[MACE-MPA-0 (machine-learned potential)] Zr₄AlPb [P6̄m2], substitutional Hf on the Zr site (Hf_Zr) (next to 2 Al, 3 Pb and 6 Zr), 1 in 24: ΔE_sub = 0.37 eV
[PET-OMat-S (machine-learned potential)] CoNiB2 [Amm2] (remark: without LO-TO splitting): highest Γ-point phonon frequency = 723 cm^-1
[DFT (PBEsol)] CeLaSb2Te2 [P4mm], neutral La-on-Ce antisite, 24-atom cell: largest on-site spin moment = 0.449 μ_B
[DFT (PBE)] InGaTe2 [R-3m], (11-20) surface, 4.3 Å film: surface formation energy = 0.12 J/m2
[DFT (r2SCAN)] AgTaS₃ [Cmcm], substitutional P on the S site (P_S) (4-fold site), 16.7% P (remark: doubtful): electronic density of states near the Fermi level (within about 0.4 eV) = 0.239 states/eV per atom
[DFT (PBE)] 1T-PtSe2 [P-3m1], sheet, 2 layers: calculated bandgap = 0.25 eV; vs measured: PtSe2 (layered 1T, P-3m1): band gap 0.6 eV (few layers, 2 layers, scanning tunneling spectroscopy)
[DFT-LDA] MnCu2 [P-3m1], (0001) surface, 18.7 Å film (remark: doubtful): electronic density of states near the Fermi level (within about 0.2 eV) = 1.083 states/eV per atom
[DFT (PBE)] SnSi2Ge3 [I-4m2], (100) surface, 4.1 Å film, hydrogen-capped: electron affinity = 3.25 eV
[DFT (PBEsol)] stannic oxide (SnO₂) [P3₂21], (0001) facet, 8.3 Å film: ionization potential (IP) = 7.42 eV; vs measured: SnO2 (P42/mnm): ionisation energy 7.9 eV (valence band maximum relative to vacuum)
[PBE+D3(BJ)] 2H-SnS2 [P-3m1], sheet, 1 layer: mean NN distance = 2.583 angstrom, thickness between the outermost atoms = 2.969 angstrom, a-axis lattice constant = 3.662 angstrom
[rSCAN] InAl₆P₅As₂ [Imm2], substitutional Ge on the P site (Ge_P) (site 2 of 5), 20% Ge: calculated largest gap near E_F = 0.421 eV, calculated energy gap between occupied and unoccupied states = 0.000 eV
[PBEsol+D3(BJ)+U] ordered GaSe₀.₅S₀.₅ [P3m1], substitutional Zn on the Ga site (Zn_Ga) (site 4 of 8), 12.5% Zn (remark: doubtful): total spin magnetic moment of the cell = 0.079 μ_B, largest on-site spin moment = 0.016 μ_B
[DFT (PBEsol)] ordered Si₀.₅Ge₀.₅ [C2/c]: formation energy per atom = 0.13 eV atom⁻¹
[DFT (PBEsol)] In2GaP3 [I-4m2], (100) surface, 6.1 Å film: electron affinity = 4.82 eV
[rSCAN] nitratine (sodium nitrate), substitutional Li on the Na site (Li_Na), 1 in 8 (remark: doubtful: it includes the strain energy of another functional's geometry): ΔE_sub = -0.07 eV
[optB88-vdW] ThRhAl [P31m], substitutional Pt on the Rh site (Pt_Rh) (next to 6 Al and 3 Th), 1 in 9: electronic density of states near the Fermi level (within about 0.4 eV) = 0.639 states/eV per atom
[DFT-LDA] InGaZnO4 [R3m], Al substituting for Zn, 1 in 4 (remark: doubtful: it includes the strain energy of another functional's geometry): ΔE_sub = -2.75 eV
[DFT-LDA] GaAlAsSb [R3m], substitutional Pb on the Al site (Pb_Al), 1 in 7 (remark: doubtful: it includes the strain energy of another functional's geometry): ΔE_sub = 1.41 eV
[PW91] TaMn [Cmmm]: magnetic moment = 0.35 μB per atom
[DFT (PBEsol)] Mn₃Sn [P6₃/mmc]: mean atomic volume = 13.2 Å3/atom
[DFT-LDA] YTaSe₃S₃ [Pm] (remark: doubtful: it includes the strain energy of another functional's geometry): ΔE_mix vs. Pm YTaS₆ and Pm YTaSe₆ = 19.32 meV atom⁻¹
[DFT (PBEsol)] Cs₂HF [R3̄m] (remark: doubtful): hole effective mass (harmonic mean over directions) = 5.234 m_e
[DFT (PBEsol)] Ca2AuN [P21/m], neutral O interstitial, 32-atom cell: largest host-atom relaxation distance = 0.364 angstrom
[DFT (PBE)] GeSi₁₁ [P3m1], substitutional Mg on the Si site (Mg_Si) (site 9 of 11), 1 in 44: calculated energy gap between occupied and unoccupied states = 0.000 eV